DFT-r2SCAN run on SnGaCuNiLa [P4/nmm, No. 129] finished: volume per atom = 19 Å^3/atom
DFT-r2SCAN run on Pt7GaGe2Bi2 [I4/mmm, No. 139] finished: volume per atom = 20 Å^3/atom
r²SCAN+U+rVV10 run on MnSr2BaCl8 [P2/m, No. 10] finished: volume per atom = 30 Å^3/atom
DFT-r2SCAN run on Ga8Ir4B [I4_1/acd, No. 142] finished: volume per atom = 15 Å^3/atom [experimental value: volume 14.76 Å³/atom (diffraction)]
DFT-r2SCAN run on NiScY [C2/m, No. 12] finished: volume per atom = 22 Å^3/atom
DFT-r2SCAN run on AlPdMgSc [F-43m, No. 216] finished: volume per atom = 17 Å^3/atom
r²SCAN+rVV10 run on AgCeNaSe3 [P2_1/m, No. 11] finished: volume per atom = 26 Å^3/atom
DFT-r2SCAN run on IrY3C4 [C2/m, No. 12] finished: volume per atom = 15 Å^3/atom